First-principles data

Compound & Space group & System & Theory & Remark & Result & measured \\
\hline
TiAgAl₂ & No. 123 & - & DFT-r2SCAN & - & unit-cell edge length a 2.884 Å; c 7.745 Å & - \\
(100)-oriented Zn₅SeTe₄ surface & No. 82 & thickness t = 9.5 Å & HSE06@PBE & - & E_vac − E_CBM 3.6 eV & - \\
(100)-oriented Ti₂SiGe₃ surface & No. 5 & thickness t = 6.4 Å & PET-OMAD-S (machine-learned potential) & - & γ_surf 1.7 J/m² & - \\
SnSi₇C₈ & No. 156 & In_Si (site 5 of 7), 14.3% In-doped & WC & doubtful & net spin magnetisation per cell 0.138 μ_B; highest spin magnetic moment among all atomic sites 0.044 μ_B & - \\
GaAl₃N₄ & No. 6 & Cd_Al (site 1 of 3), 1 of 12 replaced & DFT-PBEsol & - & net spin magnetisation per cell 1 μ_B; highest spin magnetic moment among all atomic sites 0.250 μ_B & - \\
cesium titanium(IV) chloride & No. 225 & Br_Cl, 1 of 24 replaced & PBE0 & - & calculated widest band gap in the vicinity of the Fermi level 4.160 eV; calculated energy of the lowest unoccupied state relative to the highest occupied state 4.160 eV & Cs2TiCl6 (Fm-3m): optical gap = 2.54 eV (film, optical absorption onset) \\
(11-20)-oriented CdZn₂S₂Se surface & No. 156 & thickness t = 7.9 Å & HSE06@PBE & - & ionization potential 6.5 eV & - \\
W₄Ag & No. 139 & - & DFT-PBEsol & - & unit-cell edge length a 3.224 Å; c 15.37 Å & - \\